weissbergite (TlSbS2) (space group P-1) was studied in DFT (LDA), where its volume equals 24.5 Å^3/atom. Experiment gives it a volume of 26.66 Å³/atom (diffraction). Au2Lu (space group I4/mmm) was studied in rVV10, where its volume equals 20.8 Å^3/atom. Within vdW-DF3-opt2, Cr2FeO4 (space group Fd-3m) is found to have a magnetic moment per atom of 0.14 μB per atom. When it is measured, the saturation moment per atom is 0.12 μB (spinel). Within DFT-r2SCAN, TiOCl (space group Pmmn) is found to have a cohesive energy E_coh of 5.57 eV/atom.